| Formula | Space group | Functional | Static permittivity | experiment |
|---|---|---|---|---|
| triclinic Mg5PtV12O36 | P-1 | r2SCAN | 16 | - |
| double perovskite Ca2AlTaO6 | - | r2SCAN | 21 | Ca(Al0.5Ta0.5)O3 (alloy, perovskite, P21/c): static permittivity 20 (ceramic, microwave frequency) |
| AcZrO2N | Pnma | r2SCAN | 112 | - |
| wolframite-type indium orthotantalate | - | r2SCAN | 17 | - |
| H-type lanthanum pyrosilicate | P-1 | HSE06 | 14 | - |
| Tl4WO5 | I4 | r2SCAN+U | 37 | - |
| monoclinic Zr(TeO3)2 | P2_1 | r2SCAN | 12 | - |
| Ba2SrO(O2)2 | I4/mmm | r2SCAN | 28 | - |
| CaMgAl4O8 | P21/m | HSE06 | 14 | - |
| tetragonal HfGe2O6 | P4_2/mnm | r2SCAN | 19 | - |
| monoclinic CaAlTaO5 | P2_1/c | r2SCAN | 26 | - |
| monoclinic Hf3SnO8 | C2/c | r2SCAN | 19 | Hf3SnO8 (alloy, Pbcn): static permittivity 13 (dielectric measurement) |
| orthorhombic Ba3Nd2Ag2O5Te2 | Cmc2_1 | r2SCAN | 22 | - |
| MgHfO3 | R3c | HSE06 | 16 | - |
| lambda-lanthanum orthoborate | - | HSE06 | 15 | static permittivity 11.8 (ceramic, at about 15 GHz, sintered at 1300 C) |
| NdAlO3 | Imma | r2SCAN | 22 | NdAlO3 (perovskite, R-3c): static permittivity 22.3 (at microwave frequency) |
| monoclinic Li15MnO7N | Pm | r2SCAN, with HSE06's ε∞ | 17 | - |
| La2SiO5 | P21/c | r2SCAN | 15 | - |